Calculated properties

Formula & Space group & Method & Remark & Enthalpy of formation [eV per atom] & expt. \\
\hline
AgBi3O6 & P2/m & LAK & doubtful: it includes the strain energy of another functional's geometry & -1.03 & - \\
LaSc5Al4 & P4/mmm & r²SCAN & - & -0.38 & - \\
HfSiO4 & P6_3mc & GAM & - & -2.80 & HfSiO4 (I41/amd): formation enthalpy = -2050 kJ/mol (powder, 298 K, drop solution calorimetry) \\
AuGa2AlSb4 & C2/m & HSE & - & 0.05 & - \\
Sr4NiPtZn2N2 & I4/mmm & MS-B86bl & - & -0.28 & - \\
RbMgCuSe2 & Cmme & MACE-MPA-0 (machine-learned potential) & - & -0.93 & - \\
GaAl5N3As3 & P3m1 & HSE & doubtful: it includes the strain energy of another functional's geometry & -0.54 & - \\
Zn2CdHgS3Se & Pm & r²SCAN & - & -0.72 & - \\
HfZrRu2Bi2 & P-4m2 & r²SCAN+SOC & - & -0.28 & - \\
CoNiGeSi & Pmn2_1 & r²SCAN & - & -0.31 & - \\
GdAuF6 & R-3 & GGA-PBEsol & - & -2.37 & - \\
BaGeP2S8 & C2/m & TM & - & -0.59 & - \\